{"formula": "Ga7AlTeSe7", "sg": "P3m1, trigonal", "case": "+1% uniaxial strain along [1-100]", "xc": "MACE-MPA-0+D3(BJ) (machine-learned potential)", "volume [A^3/atom]": 25.3}
{"formula": "Mg2Zn2S3Te", "sg": "R3m, rhombohedral", "xc": "PBEsol", "E_form [eV atom⁻¹]": -0.88}
{"formula": "HfV3CN2", "sg": "Imm2, orthorhombic", "case": "on the lattice of HfNb3CN2", "xc": "r2SCAN", "mean NN distance [Å]": 2.087, "avg. 1NN shell distance (V site) [Å]": 2.202}
{"formula": "Na2SrSe2", "sg": "P-3m1, trigonal", "xc": "r²SCAN0", "calculated Eg^dir [eV]": 4.339}
{"formula": "cesium tetrafluoromanganate(II)", "sg": "I4/mmm, tetragonal", "xc": "PBEsol+U", "maximum local spin moment [Bohr magnetons]": 4.486}
{"formula": "In2Ga3N5", "sg": "R3m", "case": "+1% uniaxial strain along [11-20]", "xc": "PET-MAD-S 1.6 (machine-learned potential)", "volume [A^3/atom]": 13.1}
{"formula": "strontium aluminum niobate", "sg": "C2/m, monoclinic", "xc": "BLYP", "volume [A^3/atom]": 12.5}
{"formula": "Ti", "sg": "P6/mmm", "case": "+2.4% shear strain between [11-20] and [1-100]", "xc": "HSEsol", "calculated electronic band gap [eV]": 0.00, "lab value": "unstrained Ti (P63/mmc): band gap 0 eV (a metal, no gap)"}
{"formula": "Hf2TiO5", "sg": "Cmc21, orthorhombic", "xc": "HSE06", "calculated electronic band gap [eV]": 1.59}
{"formula": "Li2GeTe3", "sg": "P1, triclinic", "xc": "MACE-MPA-0 (machine-learned potential)", "volume [A^3/atom]": 29.5}
{"formula": "WPt5", "sg": "P4/mmm, tetragonal", "case": "at 10 GPa", "xc": "PBEsol", "volume [A^3/atom]": 14.6}
{"formula": "yttrium monoselenide", "sg": "Pm-3m, cubic", "xc": "optB86b-vdW", "volume [A^3/atom]": 21.9, "lab value": "YSe (Fm-3m): volume 23.76 Å³/atom (diffraction)"}